When tetragonal GaInZnSe$_{4}$ (space group I-4, tetragonal) is calculated with r2SCAN+rVV10, the ΔE$_{f}$ is -0.74 eV atom⁻¹.
We ran r2SCAN+rVV10 on Ba4SiAs4 (space group P-43n) and found that its ΔE$_{f}$ is -1.24 eV atom⁻¹.
When orthorhombic PtMg$_{6}$ (space group Cmcm, orthorhombic) is calculated with r2SCAN meta-GGA, the ΔE$_{f}$ is -0.35 eV atom⁻¹. In the lab, PtMg6 (F-43m) shows a formation enthalpy of -206.5 kJ/mol (powder, 298 K, solution calorimetry).
When cubic PdTi$_{3}$ (space group Pm-3n, cubic) is calculated with r2SCAN meta-GGA, the ΔE$_{f}$ is -0.35 eV atom⁻¹.
When monoclinic PdSrF$_{5}$ (space group C2/c, monoclinic) is calculated with r2SCAN+rVV10, the ΔE$_{f}$ is -2.69 eV atom⁻¹.
We ran r2SCANh on 1T-NiLi$_{2}$O$_{2}$ and found that its ΔE$_{f}$ is -1.79 eV atom⁻¹.
We ran r2SCAN meta-GGA on rhombohedral Al$_{3}$Cu$_{4}$ (space group R-3, rhombohedral) and found that its ΔE$_{f}$ is -0.21 eV atom⁻¹.
When trigonal Zn$_{2}$MgN$_{2}$ (space group P-3m1, trigonal) is calculated with r2SCAN meta-GGA, the ΔE$_{f}$ is -0.33 eV atom⁻¹.
When trigonal Sn$_{3}$FeMn$_{4}$ (space group P-31m, trigonal) is calculated with r2SCAN meta-GGA, the ΔE$_{f}$ is 0.07 eV atom⁻¹.
When orthorhombic AlHf$_{3}$C (space group Cmcm, orthorhombic) is calculated with DFT (PBEsol), the ΔE$_{f}$ is -0.62 eV atom⁻¹.
We ran r2SCAN meta-GGA on orthorhombic Zn$_{3}$Pd$_{2}$Ba (space group Cmcm, orthorhombic) and found that its ΔE$_{f}$ is -0.53 eV atom⁻¹.
We ran r2SCAN meta-GGA on Mn3Ge5 (space group P-4n2) and found that its ΔE$_{f}$ is 0.04 eV atom⁻¹.